Calculated properties

Compound	Symmetry	Case	Theory	Remark	Result	experiment
hexagonal ScY	P-6m2, No. 187	-2.4% biaxial strain parallel to (0001)	DFT-PBEsol	-	lattice strain perpendicular to the (0001) planes 1.426 %	-
SiC	P3m1	-	rev-vdW-DF2	-	DOS within ~0.4 eV of E_F 0.225 states/eV per atom	-
tetragonal Sn5MgO6	P4mm, No. 99	+0.8% biaxial strain parallel to (001)	r²SCAN+D3(BJ)	-	hole conductivity effective mass (directional harmonic mean) 1.278 m₀; E(ε) − E(0) 1.163 meV/atom; average in-plane normal stress (+ tensile, − compressive) 1.507 GPa	-
B6N3AsP2	P31m	-	PET-OMat-S (machine-learned potential)	-	E_f -0.13 eV atom⁻¹	-
mu-Ni6Nb7	-	+3% biaxial strain parallel to (0001)	DFT-PBE	-	computed E_g 0.00 eV	-
hexagonal Sn3CuHf5	P6_3/mcm, No. 193	+2% biaxial strain parallel to (0001)	DFT-r2SCAN	-	computed E_g 0.00 eV	-
LiNbO3-type MgTiO3	R3c	-	MACE-MPA-0 (machine-learned potential)	without LO-TO splitting	maximum zone-center phonon frequency (no LO-TO splitting) 787 cm-1	MgTiO3 (R-3): highest zone-centre phonon 714 cm⁻¹ (powder, 293 K, Raman spectroscopy)
cubic Al4SbP3	P-43m, No. 215	[001] axis strained uniaxially by +1%	GFN1-xTB (tight binding)	-	E(ε) − E(0) 0.403 meV/atom; applied uniaxial stress (σ > 0 for tension) 0.599 GPa	-
tetragonal CoNiSr2O6	P4/mmm, No. 123	-	DFT-PBE	-	total magnetic moment per atom 0.40 μB per atom	-
rhombohedral Cd3Cu2P10	R3m, No. 160	[1-100] axis strained uniaxially by +0.5%	DFT-PBE	-	computed E_g (direct) 1.042 eV	-
Ni3Cu	P-6m2	-	DFT-PBE	-	total magnetic moment per atom 0.42 μB per atom	-
monoclinic Fe3CoB4	Pm, No. 6	-	MACE-MPA-0 (machine-learned potential)	-	bulk modulus B 256 GPa	-
orthorhombic Ni2LuLaO6	Imm2, No. 44	spin polarization neglected	DFT-PBE	-	DOS within ~0.2 eV of E_F 0.412 states/eV per atom; total energy relative to the FM-initialised calculation 55.56 meV per Ni atom	-
trigonal WNbS3Se	P3m1, No. 156	+2.4% biaxial strain parallel to (0001)	GFN1-xTB (tight binding)	-	volume per atom 17.7 Å^3/atom	-
tetragonal tin dioxide	P4_2/nmc, No. 137	-	PET-MAD-S 1.6+D3(BJ) (machine-learned potential)	-	volume per atom 11.3 Å^3/atom	SnO2 (P42/mnm): volume 11.92 Å³/atom (diffraction)
monoclinic AlGaS3	C2/m, No. 12	-	vdW-DF-C09	-	average electron effective mass 0.19 m₀	-
rhombohedral AlInN2	R-3m, No. 166	+1% biaxial strain in (0001), no Poisson relaxation	optB88-vdW	-	E(ε) − E(0) 3.172 meV/atom; average in-plane normal stress (+ tensile, − compressive) 4.526 GPa	-
orthorhombic Nb3TaAs2P2	Pmm2, No. 25	-	DFT-PBE	-	volume per atom 16.9 Å^3/atom	-
trigonal Pb2GeTe3	P3m1, No. 156	-	DFT-PBE	-	volume per atom 33.2 Å^3/atom	-
rhombohedral Sn2NiCu3Ag2	R3m, No. 160	-	MACE-MPA-0 (machine-learned potential)	-	lowest zone-center optical phonon frequency (negative if imaginary) 32.76 cm-1	-
SnGeO2	-	2D slab	HSE06@PBE	-	ionization potential (IP) 6.24 eV	-
rhombohedral Ru4GeSi3	R3, No. 146	[0001] axis strained by +4.5%, remaining dimensions unchanged	DFT-PBE	doubtful: the gap is so narrow that the bands may be crossed or inverted	computed E_g (direct) 0.183 eV	-
monoclinic WCd2ZnN4	Pc, No. 7	-	DFT-PBE	-	hole conductivity effective mass (directional harmonic mean) 1.319 m₀	-
trigonal AlPbGeH	P3m1, No. 156	[0001] axis strained uniaxially by -1.5%	DFT-PBEsol	-	E(ε) − E(0) 0.656 meV/atom; applied uniaxial stress (σ > 0 for tension) -0.649 GPa	-